crystal, space group, case, method, remark, result, measured
RbCdCO3H, P-6m2, -, DFT (PBEsol), -, average electron effective mass 0.33 m₀, -
Li3NbS2Se2, Cmm2, -0.8% biaxial strain in the (100) plane, r2SCANh, -, theoretical lowest direct band-gap energy E_dir 3.732 eV, -
CGeSi₄Sn₂, "Pm, No. 6", sheared by +3.38% between the [001] and [010] axes, HSE06 hybrid DFT, -, density of states within about 0.2 eV of the Fermi energy 0.034 states/eV per atom, -
Ba₃Bi₂C₇, "I4/mmm, No. 139", -, MACE-MPA-0 (machine-learned potential), without LO-TO splitting, maximum zone-center phonon frequency (no LO-TO splitting) 660 cm⁻¹, -
TiWAl10, P312, +1% biaxial strain in the (0001) plane, DFT (PBEsol), -, unit-cell edge length a 4.951 Å; lattice constant c 8.909 Å; crystallographic density Dx 4.403 g/cm^3; mean nearest-neighbour distance 2.757 Å; minimum first-shell distance around Ti 2.788 Å; maximum distance from Ti to its first-shell neighbors 2.859 Å, -
S₅Sn₃Te, "P31m, No. 157", -, rev-vdW-DF2, -, Hill shear modulus 18.75 GPa; E_VRH 46.98 GPa; C11 105.5 GPa; C12 29.97 GPa; C13 15.24 GPa, -
C27H22N2O, P-1, at 2 GPa, DD-r2SCANH, -, theoretical band gap 3.26 eV, -
CSe2, P42/mnm, -, HSE06+BSE, -, binding energy Eb of the lowest-energy direct exciton 2.209 eV; optical gap (lowest bright exciton) 2.604 eV, -
CdCs₂F₆Zn, "P4/mmm, No. 123", under 3 GPa, DFT (PBEsol), -, atomic volume 15.7 Å³ per atom, -
Au₆BBi₂, "Fm3̄m, No. 225", -, rev-vdW-DF2, -, atomic volume 19.0 Å³ per atom, -
FHLa₂Te₂, "P6̄m2, No. 187", -, PET-MAD-S 1.6+D3(BJ) (machine-learned potential), -, formation energy per atom -2.32 eV per atom, -
CdCsP₂Sb, "C2/m, No. 12", -, WC, -, density of states within about 0.2 eV of the Fermi energy 0.099 states/eV per atom, -
GdIn₂, "P6/mmm, No. 191", -, LDA (VWN), -, total magnetic moment per atom 2.37 μ_B/atom, -
CdHg₂S₄Zn, "C2, No. 5", -, HSE06 hybrid DFT, -, crystallographic density Dx 6.056 g/cm^3; mean nearest-neighbour distance 2.435 Å, -
AsIrZr, "P4̄3m, No. 215", -, DFT (PBEsol), -, atomic volume 19.7 Å³ per atom, -
CdF₆Zr, "P3̄1c, No. 163", -, SevenNet-l3i5 (machine-learned potential), -, Hill shear modulus 16.56 GPa; E_VRH 35.33 GPa; C11 23.55 GPa; C12 0.72 GPa; C13 9.64 GPa; C33 49.63 GPa, -
BeHg3Se2Te2, Cmm2, -, PET-MAD-S 1.6+D3(BJ) (machine-learned potential), -, formation energy per atom -0.31 eV per atom, -
AgBa₂In₇, "P4̄m2, No. 115", -, MS0, -, density of states within about 0.2 eV of the Fermi energy 0.365 states/eV per atom, -
HfIn₂MgO₆, "R3̄, No. 148", -, DFT (PBEsol), "doubtful: the cells may differ in a second way, such as a distortion that only some of them made, so their differences needn't come from the stated change", Hill shear modulus 73.30 GPa; E_VRH 186.6 GPa; C11 259.7 GPa; C12 109.3 GPa; C13 74.75 GPa; C33 209.8 GPa, -
As₃SnZn₂, "Cc, No. 9", -, r2SCAN meta-GGA, -, unit-cell edge length a 7.092 Å; cell length b 12.25 Å; lattice constant c 7.055 Å; crystallographic density Dx 5.444 g/cm^3; mean nearest-neighbour distance 2.472 Å; lattice parameter β (conventional cell) 109.3 °, -
rhombohedral Bi₂Se₃, -, [112̄0] axis strained uniaxially by -0.5%, HSE06+D3, -, lattice constant c 29.56 Å; crystallographic density Dx 7.486 g/cm^3; mean nearest-neighbour distance 2.882 Å; minimum first-shell distance around Se 2.836 Å; maximum distance from Se to its first-shell neighbors 3.067 Å; average transverse strain 0.154 %, "unstrained Bi2Se3 (rhombohedral, R-3m): a = 4.14, c = 28.701 Å (300 K, hexagonal setting, powder XRD); unstrained Bi2Se3 (tetradymite, R-3m): density = 7.51 g/cm³"
ZnAl2O4 spinel, Fd-3m, +0.5% uniaxial strain along [110], DD-r2SCANH, -, theoretical band gap 7.47 eV, -
HfPt₄Se₇Te₃, "P3m1, No. 156", -, HSE06 hybrid DFT, -, density of states within about 0.4 eV of the Fermi energy 0.189 states/eV per atom, -
Au₂Nb₃V, "P1, No. 1", -, HISS, -, density of states within about 0.4 eV of the Fermi energy 0.496 states/eV per atom, -